Co₃Pt₂Ni₃ in P4mm by EAM (force field) → volume 11.6 Å³ per atom
BeZn₂SSe₂ in P3m1 by r²SCAN+D3(BJ) (remark: doubtful: it includes the strain energy of another functional's geometry) → formation energy -0.87 eV per atom
YSc₂GaN₄ in R3m by GGA-PBE → lowest optical phonon at the zone centre (negative if imaginary) 81.91 cm⁻¹, mean electronic relative permittivity 10.14, long-wavelength refractive index (mean over directions) 3.185
ordered CdS₀.₅Se₀.₅ in R-3m by PET-MAD-S 1.6 (machine-learned potential) → volume 21.5 Å³ per atom
Mn₂IrCoGe₂ in P-6m2 by GGA-PBEsol → net magnetic moment 0.98 μB per atom
CdAlS₂Cl in P2/m by r2SCAN meta-GGA → hole mass (harmonic mean over directions) 0.879 m_e
CdCrF₄ in I4/mcm, under +1.5% shear between [110] and [001] by PET-OMat-S (machine-learned potential) → energy relative to the unstrained cell 0.285 meV/atom, shear stress 0.448 GPa
AuCu2SbO4 in P2/m by GGA-PBEsol → lattice constant a 4.324 Å, lattice constant b 5.508 Å, lattice constant c 4.426 Å, density 8.056 g/cm³, mean distance to the nearest neighbour 2.014 Å, β of the conventional cell 94.53 °
VW4N5 in P-6m2, -2.25% biaxial strain in the (0001) plane, other dimensions held by GGA-PBE → mean distance to the nearest neighbour 2.136 Å, shortest distance from N to its first shell of neighbours 2.080 Å, longest distance from N to its first shell of neighbours 2.203 Å
CrW2CN2 in Amm2 by GGA-PBEsol → longest distance from C to its first shell of neighbours 2.161 Å
Sn2CGe in Pmm2 by GGA-PBEsol → longest distance from C to its first shell of neighbours 1.978 Å
ZrV in Cmmm by r2SCAN meta-GGA → density of states within about 0.2 eV of the Fermi level 1.338 states/eV per atom, mean Fermi velocity 3.786 10⁵ m/s, spin polarisation near the Fermi level -17.72 %, largest spin moment on one atom 1.719 μB
PbAlS₂F in P4/mmm by revPBE → theoretical smallest direct gap 1.020 eV
NbZrN2 in P-6m2 by GGA-PBE (remark: doubtful) → mean Fermi velocity 4.268 10⁵ m/s
Zr₄FeP in P4/mcc by GGA-PBE → largest spin moment on one atom 0.000 μB
Pb₃CdS₂Te₂ in P4/mmm by WC (remark: doubtful) → density of states within about 0.2 eV of the Fermi level 0.115 states/eV per atom
BaSr2Ti3O9 in P4/mmm, +1.5% uniaxial strain along [110] by LAK → theoretical band gap 2.39 eV
Sn₃Se₅Te, free-standing 2D crystal, fixed Mo₃Se₅Te cell by r2SCAN meta-GGA (remark: doubtful) → work function 5.55 eV
TiMoN₂ in Pmma by MACE-MPA-0 (machine-learned potential) → volume 10.0 Å³ per atom
Ni₅In₂As in Pbam by GGA-PBE → net magnetic moment 0.00 μB per atom
PtSiCSn in R3m, on the lattice of PbSiCSn by GGA-PBE (remark: doubtful) → density of states within about 0.2 eV of the Fermi level 0.288 states/eV per atom
cubic HfO2 in Fm-3m by r2SCAN meta-GGA → volume 10.8 Å³ per atom [measured: volume 11.15 Å³/atom (diffraction)]
NbMoCo₆ in P-6m2, uniaxial [0001] strain of -2.25% by GGA-PBE → lattice constant a 5.161 Å, lattice constant c 4.024 Å, density 9.706 g/cm³, mean distance to the nearest neighbour 2.476 Å, shortest distance from Co to its first shell of neighbours 2.440 Å, longest distance from Co to its first shell of neighbours 2.720 Å
α-LiAlO₂, under biaxial strain of +1% in the (11-20) plane by GW (G0W0 from PBE) → theoretical band gap 9.49 eV